Calculated properties

1. Ta2O5 (space group Cmmm), O-site N (site 3 of 3), 10% N doping: DFT (LDA) lattice constant a 3.787 Å, lattice constant b 13.05 Å, lattice constant c 3.844 Å, mean distance from the doped site to its 2 nearest neighbours 1.916 Å, change in volume per atom 1.154 %
2. ordered InP0.75As0.25 (space group R3m): DFT-PBEsol lattice constant a 4.195 Å, lattice constant c 41.08 Å
3. 1T-PtSe2: PBE+D3(BJ) lattice constant a 3.772 Å, lattice constant c 4.829 Å, density 9.853 g/cm³, mean distance to the nearest neighbour 2.526 Å, mean distance from Pt to its 6 nearest neighbours 2.526 Å [expt.: a = 3.727 Å (1T bulk), density = 9.53 g/cm³]
4. ordered PtPdGe0.5Sn0.5 (space group Pmmm): DFT-r2SCAN lattice constant a 3.984 Å, lattice constant b 3.991 Å, lattice constant c 6.766 Å